Formula & Space group & System & Theory & Remark & Result & experimental value \\
\hline
W2Ru7Ni & P3m1 & - & DFT-r2SCAN & - & density of states within about 0.2 eV of the Fermi level 0.876 states/eV per atom & - \\
MgCdHgS3 & C2221 & - & SG4 & - & shear modulus (Hill average) 16.23 GPa; Young's modulus (Hill average) 44.60 GPa; Poisson's ratio (Hill average) 0.374; longitudinal speed of sound in a polycrystal 4.030 km/s; transverse speed of sound in a polycrystal 1.808 km/s & - \\
Rb2TeO2F4 & I4/m & - & DFT-r2SCAN & - & median energy of the optical transitions 12.79 eV & - \\
MgZn3Hg2S6 & P1 & - & AM05 & - & theoretical band gap 1.5 eV & - \\
Mo2W2PdPt7 & Pmm2 & -1.5% biaxial strain in the (001) plane & PET-OMat-S (machine-learned potential) & - & energy relative to the unstrained cell 11.55 meV/atom; mean in-plane stress, positive in tension -8.113 GPa & - \\
Sr2Sc2O5 & P4/mmm & - & rigid-ion Morse (force field) & - & elastic constant C44 34.10 GPa; Poisson's ratio (Hill average) 0.320 & - \\
Ca4As2HBr & R-3m & R-3m order with 40% unlike pairs & DFT-PBEsol & - & volume 25 Å³ per atom & - \\
TiZrBi & P4/nmm & on the lattice of ScZrBi & PBEsol+DMFT & - & largest lasting moment of a d shell in the paramagnet 0.938 μB; largest instantaneous moment of a d shell 1.885 μB; mass enhancement of the quasiparticles 1.713 & - \\
NbSe2 & P63/mmc & +1.5% uniaxial strain along [1-100] & r2SCAN+D3(BJ) & - & volume 22 Å³ per atom & unstrained NbSe2 (P-6m2): volume 21.56 Å³/atom (diffraction) \\
RbLiMoO4 & P63 & - & PET-OMat-S (machine-learned potential) & without LO-TO splitting & top optical phonon 868 cm⁻¹ & - \\
Sc2InS & R-3m & -1.5% uniaxial strain along [1-100] & DFT-HSE06 & - & volume 21 Å³ per atom & - \\
BaBe2NiB2O6F2 & P-3 & - & DFT-PBEsol & - & largest spin moment on one atom 1.592 μB & - \\
MoNiAg2Al6 & Amm2 & -2% uniaxial strain along [100] & PET-MAD-S 1.6 (machine-learned potential) & - & volume 15 Å³ per atom & - \\
Cr3Co4 & I4/mmm & - & DFT-PBEsol & doubtful: it relaxed to a cell whose proportions differ from the given one's by over 8% & energy of formation 0.2 eV per atom & - \\
Zn4P6N12S & I-43m & -3% uniaxial strain along [111] & DFT-PBEsol & doubtful & hole mass (harmonic mean over directions) 1.873 m_e & - \\
Y3ScPt4Ag4 & Cm & +2.4% uniaxial strain along [100] & PET-MAD-S 1.6 (machine-learned potential) & - & volume 20 Å³ per atom & - \\
Hf2N2Se & P63/mmc & +1.6% biaxial strain in the (0001) plane, other dimensions held & DD-PBE0 & - & theoretical band gap 1.2 eV & - \\
HgZn4S2Te3 & Cm & - & DFT-r2SCAN & - & hole mass (harmonic mean over directions) 0.224 m_e & - \\
Ta2Au & C2/m & on the lattice of V2Au & vdW-DF-cx & - & density of states within about 0.2 eV of the Fermi level 0.733 states/eV per atom & - \\
CuInGa4Se8 & P-42m & - & DFT-PBEsol & - & volume 24 Å³ per atom & - \\
AlIn2Se3 & P1 & +2.4% uniaxial strain along [010] & rev-vdW-DF2 & - & volume 28 Å³ per atom & - \\
SnO & Pmn21 & +2.25% shear strain between [100] and [001] & mTASK & - & theoretical smallest direct gap 3.206 eV & unstrained SnO (P4/nmm): smallest direct gap 2.5 eV \\
SrMgZnSi2 & I-4m2 & - & MS2 & - & density of states within about 0.4 eV of the Fermi level 0.227 states/eV per atom & - \\
Cd2Sn2AsSb3 & C2 & - & DFT-PBEsol & - & volume 33 Å³ per atom & - \\
BeCd3S4 & I-42m & - & DFT-PBEsol & - & mean electron mass 0.17 electron masses & - \\
monoclinic AlNbO4 & - & +1.5% uniaxial strain along [010] & DFT-r2SCAN & doubtful & hole mass (harmonic mean over directions) 3.071 m_e & - \\
Sn3Ge12Pb & P3m1 & -0.5% uniaxial strain along [11-20] & PET-OMat-S (machine-learned potential) & - & energy relative to the unstrained cell 0.196 meV/atom; uniaxial stress, positive in tension -0.413 GPa & - \\
AuRhGeS4 & Imma & - & DFT (LDA) & - & theoretical band gap 0.5 eV & - \\
Fe4IrNiGe2 & P-4m2 & - & MACE-MPA-0 (machine-learned potential) & doubtful: it relaxed to a cell whose proportions differ from the given one's by over 8% & elastic constant C44 97.96 GPa; Poisson's ratio (Hill average) 0.370; longitudinal speed of sound in a polycrystal 5.021 km/s; transverse speed of sound in a polycrystal 2.278 km/s; elastic Debye temperature 328.5 K & - \\
HfS2 & - & nanosheet & MS2 & - & theoretical band gap 1.5 eV & - \\
InGa5Te3Se3 & Cm & +0.5% biaxial strain in the (001) plane & M06-SX & - & theoretical band gap 1.8 eV & - \\
PbTe & P63/mmc & - & DFT-PBEsol & - & volume 41 Å³ per atom & PbTe (Fm-3m): volume 33.90 Å³/atom (diffraction) \\